Computed values

Cl6InPdRb [P312] by r²SCAN+rVV10 => nearest-neighbour Pd–Cl distance 2.52 Å, nearest-neighbour In–Cl distance 2.53 Å, nearest-neighbour Rb–Cl distance 3.23 Å
C5H5N3O [P21/c] by r²SCAN+rVV10 => volume 9.1 Å³ per atom; vs experimental value: volume 9.66 Å³/atom (90 K, diffraction)
Ca3Ge3Ir [Cmcm] by r2SCAN => reflectance at a wavelength of 450 nm 44 %, reflectance at a wavelength of 550 nm 48 %, reflectance at a wavelength of 633 nm 47 %, reflectance at a wavelength of 650 nm 47 %
Ag2CrF7 [C2/c] by r²SCAN+U => conduction-band effective mass 7.40 m_0
silver antimony selenide [I41/amd] by r2SCAN => (ρλ)_max (worst transport axis) 397 ×10⁻¹⁶ Ω m²
CoCrO4 [I41md] by r²SCAN+U => ħω_p (intraband, unscreened) 1.58 eV, energy of the lowest plasmon mode 10.26 eV, solar energy absorption of an opaque layer 67 %, visible light transmittance of a 10 nm film 71 %, width of the hyperbolic region 0.00 eV, ⟨ε_2^inter⟩ (800–2500 nm) 15
Al2Au10Ba [Fmmm] by r2SCAN => interband ε_2 at 0.5 eV 92, interband ε_2 at 0.75 eV 66, interband ε_2 at 1 eV 51, interband ε_2 at 1.25 eV 46, interband ε_2 at 1.5 eV 31, interband ε_2 at 2 eV 20
MoSbOF9 [P21/c] by r²SCAN+rVV10 => molybdenum electric field gradient (V_zz) -11.9 ×10²¹ V/m², η_Q(Mo) 0.95, magnitude of C_Q(Mo) 6.35 MHz, frequency of the uppermost Mo NQR line 1.69 MHz, antimony electric field gradient (V_zz) 21.9 ×10²¹ V/m², η_Q(Sb) 0.03